DFT results

Experimentally, Ag2BaS2 (P-3m1) has a volume of 23.97 Å³/atom (diffraction).
Task: estimate the PET-OMat-S (machine-learned potential) result for Ag2BaS2 [P-3m1, trigonal].
Answer: volume 24.6 Å³/atom

Task: estimate the DFT (PBEsol) result for AlTiInP3 [P3m1, trigonal].
Answer: net moment 0.15 μB/atom

Measurements on Si (Fd-3m) find a volume of 20.02 Å³/atom (diffraction).
Q: What does RPBE give for diamond cubic Si [Fd-3m]?
A: The volume is 20.8 Å³/atom.

Task: estimate the GFN1-xTB (tight binding) result for In3BN4 [R-3m, rhombohedral] (remark: without LO-TO splitting).
Answer: top optical phonon 389 cm-1